Simulation summary

crystal	symmetry	system	theory	remark	result	measured
LaAu2AgAl2	P-3m1	Au_Al⁰, 24-atom supercell, referenced to the pure elements	r2SCAN	-	formation energy 0.48 eV	-
Zr2TiMo3N6	P312	-	OFR2	-	density of states within about 0.4 eV of the Fermi level 0.351 states/eV per atom	-
Th2Ge (101) surface	I4/mcm	11.6 Å thin film	PBEsol	-	surface energy 1.45 J/m²	-
TiW2NbO8 (010) surface	Cmm2	10.3 Å thin film	HSE06	-	calculated band gap 0.00 eV	-
GeO2 (germania)	Pnma	-	HSE06	-	calculated smallest direct gap 5.105 eV	GeO2 (rutile, P42/mnm): band gap = 4.6 eV (single crystal, spectroscopic ellipsometry)
CrRh8	-	(100) film, about 8 Å thick ({110} on the underlying cubic axes)	LDA	-	density of states within about 0.2 eV of the Fermi level 1.230 states/eV per atom	-
BaZn2Bi2 (10-11) surface	P-3m1	10.8 Å thin film	r²SCAN+SOC	doubtful: it includes the strain energy of another functional's geometry	surface energy 0.26 J/m²	-
ZrRhNiIn	F-43m	Va_Rh⁰, 32-atom supercell, referenced to the pure elements	HSE06	doubtful: it includes the strain energy of another functional's geometry	formation energy 1.60 eV	-